## MoCo2Ni (P4/mmm)
r2SCAN results
formation energy: 0.15 eV per atom

## tin monosulfide (SnS) (Imm2), uniaxial [001] strain of +2%
rev-vdW-DF2 results
volume: 24.8 Å³ per atom
experimental value: unstrained SnS (Pnma): volume 24.19 Å³/atom (diffraction)

## MnFeCo4Ga2 (R-3m), R-3m order with 50% unlike pairs
r2SCAN results
density of states within about 0.4 eV of the Fermi level: 0.593 states/eV per atom
spin polarisation near the Fermi level: -15.96 %
largest spin moment on one atom: 3.321 μB
energy relative to the R-3m order with 100% unlike pairs: 36.00 meV/atom

## PbMn2Cl6 (P-31m), uniaxial [0001] strain of -2%
r2SCAN results
volume: 25.4 Å³ per atom